DFT results

| Formula | Symmetry | experimental value | Theory | Volume [Å³ per atom] |
|---|---|---|---|---|
| cubic LiMgZnAl | F-43m | - | DFT (PBEsol) | 16.8 |
| rhombohedral RaPdF6 | R-3 | - | DFT (r2SCAN) | 14.8 |
| monoclinic TaOI2 | C2/m | volume = 26.61 Å³/atom (293 K, diffraction) | r2SCAN+rVV10 | 26.9 |
| Hf2Be2Zn | Cmmm | - | DFT (r2SCAN) | 14.8 |